Computed values

According to r²SCAN, Sr3Sn5(111) (space group Cmcm) has a work function φ of 2.9 eV.

According to r²SCAN, LiNbO3-type magnesium metatitanate has a lattice thermal conductivity along the most conductive direction at 300 K (BTE, r2SCAN) of 12.72 W/mK.

At the a thermal average over PBEsol's bands (fitted to HSE06's, with spin-orbit coupling) level, 2H-MoS2 (space group P63/mmc) shows a conduction-band conductivity mass m*_σ based on HSE06 band energies of 0.634 m_e.

At the r²SCAN0 level, α′H-Ca2SiO4 (space group Pnma) shows an average volume per atom of 13 Å³/atom. When it is measured, the volume is 13.81 Å³/atom (diffraction).